Computed values

| Crystal | Space group | Case | Theory | K$_0$ [GPa] | lab value |
|---|---|---|---|---|---|
| Sr2ZrPbO6 | C2/m | - | SevenNet-0 (machine-learned potential) | 124 | - |
| cubic CdSe | F$\bar{4}$3m | - | LDA | 60 | CdSe (wurtzite, P63mc): bulk modulus = 53 GPa |
| Ag2CuAu9 | C2/m | - | PBEsol | 163 | - |
| strontium cadmium sulfide (Sr$_4$CdS$_5$) | I4/mmm | - | r²SCAN | 55 | - |
| MgZn$_3$SSe$_3$ | P3m1 | - | PET-OMat-S (machine-learned potential) | 55 | - |
| Ti2MnPt2CuIn2 | P-4m2 | on the lattice of Ti2MnPt2CuAl2 | r²SCAN | 281 | - |
| W16AgAu | C2/m | - | PBEsol | 291 | - |
| Ca$_4$SbS$_2$Cl | I4/mmm | - | PET-OMAD-S (machine-learned potential) | 40 | - |
| Ba2SnBi5 | I4mm | on the lattice of Ba2AlBi5 | PET-OMat-S (machine-learned potential) | 32 | - |
| BaSrRh2O6 | #156 | - | SevenNet-l3i5 (machine-learned potential) | 57 | - |
| FeBaSeO6 | P312 | cell parameters taken from BaFeTeO6 | PBEsol | 77 | - |
| FeSiAl | I4mm | - | PBEsol | 163 | - |